Calculations on Fe(Bi) in MgBi₂O₆ (P4₂/mnm) (1 in 8) with vdW-DF2 (remark: doubtful: it includes the strain energy of another functional's geometry) yield a substitution energy of -0.1 eV.
Calculations on Ba₂UCuO₆(100) surface (I4/m) (11.4 Å film) with CHGNet 0.3.0 (machine-learned potential) yield an E_surf of 0.6 J m⁻².
Calculations on Hf₃Zr₂WSi₆C₁₂ (P31m) with WC (remark: doubtful: it includes the strain energy of another functional's geometry) yield a mixing energy relative to HfZrSi₂C₄ and HfWSi₂C₄ in the P3m1 structure of -8.121 meV/atom.
Calculations on the (11-20) surface of SrCu2Sn (R-3m) (8.9 Å film) with HSE06 (remark: doubtful: this k-mesh is coarse for a metal) yield a work function of 3.6 eV.
With PBEsol, we obtain for the (100) surface of ZrMn2P2 (I4/mmm) (5.7 Å film) a density of states within about 0.2 eV of the Fermi energy of 1.112 states/eV per atom, a spin polarization near EF of -19.41 % and a maximum local spin moment of 1.999 Bohr magnetons.
With r2SCAN, we obtain for FeCo8Ni3 (P-31m) an a of 4.292 Å and a cell length c of 8.096 Å.
Calculations on Sn(In) (site 2 of 2) in In₃GaN₄ (I4̄2m) (16.7% Sn) with vdW-DF3-opt1 yield a theoretical energy gap between occupied and unoccupied states of 0.000 eV.
Calculations on V(N)⁰ (next to 6 Nb) in Ta₃Nb₂N₅ (P6̄m2) (40-atom cell, from the pure elements) with HSE06 (remark: doubtful: it includes the strain energy of another functional's geometry) yield a ΔEf of 4.9 eV.
Calculations on In₆AlP₅Sb₂ (R3m) with optB88-vdW (remark: doubtful: it includes the strain energy of another functional's geometry) yield an E_f of -0.2 eV per atom.
With HSE06+D3(BJ), we obtain for Ta(Nb) in Hf₂NbS₃Te₃ (P3m1) (1 in 4) a density of states within about 0.4 eV of the Fermi energy of 0.343 states/eV per atom.
In experiments on MgSiP2 (I-42d), the band gap is 2.34 eV (chalcopyrite, UV-vis-NIR transmittance). With PBEsol+D3(BJ), we obtain for chalcopyrite MgSiP2 (I-42d) a theoretical band gap of 1.1 eV.
With PBEsol+DMFT, we obtain for Na(Ba) in BaAgCrTe₃ (P2₁/m) (1 in 4) a largest long-lived d-shell local moment in the paramagnetic state of 3.509 Bohr magnetons and a maximum instantaneous local moment of a d shell of 3.697 Bohr magnetons.
Calculations on MgV₂Cl₆ (C2/m) with r2SCAN+D3(BJ) (remark: not the ground state) yield a theoretical band gap of 2.4 eV.
Calculations on V(Zr)⁰ (site 5 of 5) in Zr₄CN₃ (P1̄) (32-atom cell, from the pure elements) with PBEsol yield a ΔEf of 3.8 eV.
Calculations on AuCu6In2 (C2/m) with r2SCAN yield a density of 10.43 g/cm^3, an average nearest-neighbour interatomic distance of 2.596 Å, an a of 8.579 Å, a b-axis lattice constant of 3.852 Å, a cell length c of 8.179 Å and a β (conventional cell) of 107.9 degrees.
Calculations on HfAu₅(100) surface (C2/m) (17.6 Å film) with BLYP (remark: doubtful: it includes the strain energy of another functional's geometry) yield an E_surf of 0.3 J m⁻².
Calculations on Sc4Ru2PdGa (R-3m) with r2SCAN yield an E_f of -0.7 eV per atom.
Calculations on Cᵢ⁰ in sodium (Im3̄m) (32-atom cell, from the pure elements) with MACE-MPA-0 (machine-learned potential) yield a ΔEf of 3.5 eV.
Calculations on V(Pt)⁰ (next to 4 Al, 4 Pd and 4 Ti) in Ti₂MnPt₂PdAl₂ (P4̄m2) (32-atom cell, from the pure elements) with optB88-vdW (remark: doubtful: it includes the strain energy of another functional's geometry) yield a ΔEf of 2.0 eV.
Calculations on Y₂Pd₆In (P3̄m1) with PBEsol yield a density of 9.376 g/cm^3, an average nearest-neighbour interatomic distance of 2.663 Å, an a of 5.654 Å, a cell length c of 5.956 Å and an average distance from Y to its 15 nearest neighbors of 3.209 Å.
With r2SCAN, we obtain for Co(Fe) in FeSbSe (P2₁/c) (1 in 12) (remark: doubtful) an a of 6.245 Å, a b-axis lattice constant of 6.122 Å, a cell length c of 6.240 Å and a lattice volume change on a per-atom basis of 2.919 %.
Calculations on Mg₂AgGaS₄(100) surface (I4̄2m) (14.2 Å film) with LAK yield an ionisation energy of 6.6 eV.
With BEEF-vdW, we obtain for a neutral Ge vacancy (site 1 of 3) in Sr2Rh3PdGe4 (P-4m2) (30-atom cell, from the pure elements) (remark: doubtful: it includes the strain energy of another functional's geometry) a ΔEf of 1.1 eV.
With PBEsol, we obtain for NdCoGe₂(001) surface (Cmcm) (4.1 Å film) a work function of 3.6 eV.